* Nb₂O₅ (P2/m): PBE atomic volume 14.0 Å³/atom; vs experiment: Nb2O5 (C2/c): volume = 11.91 Å³/atom (diffraction)
* CsCl-type CuZr: r2SCAN atomic volume 17.4 Å³/atom
* Mn₃RhN (Pm3̄m): PBEsol (remark: doubtful) atomic volume 10.2 Å³/atom
* Ni₂Cu₃Al₃ (P6̄m2): EAM (force field) atomic volume 14.4 Å³/atom
* NbTi₃Si₄ (Pmmm): LDA atomic volume 14.2 Å³/atom
* B3Al2Sb5 (I-4m2), +1% biaxial strain in the (001) plane: CHGNet 0.3.0 (machine-learned potential) (remark: doubtful: it relaxed to a cell whose proportions differ from the given one's by over 8%) atomic volume 22.2 Å³/atom
* TaW (Cmmm), -4.5% uniaxial strain along [010]: r2SCAN atomic volume 16.7 Å³/atom
* WC-type ZrS: MACE-MPA-0 (machine-learned potential) atomic volume 17.7 Å³/atom; vs experiment: ZrS (P4/nmm): volume = 19.88 Å³/atom (diffraction)
* PtCuAl (I4mm): PET-OMat-S (machine-learned potential) atomic volume 13.8 Å³/atom
* 2H-SiC (P6₃mc), from an initial WZ structure: Vashishta (force field) atomic volume 10.2 Å³/atom; vs experiment: volume = 10.34 Å³/atom (diffraction)
* In₂Ga₂PAs₃ (R3m): PBE atomic volume 26.4 Å³/atom
* In₃PSb₂ (Imm2): PBEsol atomic volume 31.3 Å³/atom
* SiC₃ (P4̄m2), +4.5% (001) biaxial strain: TPSS atomic volume 8.6 Å³/atom
* NiGa₂Se₄ (I4̄2m): PBE atomic volume 24.4 Å³/atom
* ordered InP₀.₅Sb₀.₅ (Pmm2): PET-OMAD-S (machine-learned potential) atomic volume 29.7 Å³/atom
* Cu2InGaSe4 (I-4), +3% uniaxial strain along [001]: PET-OMat-S (machine-learned potential) atomic volume 24.1 Å³/atom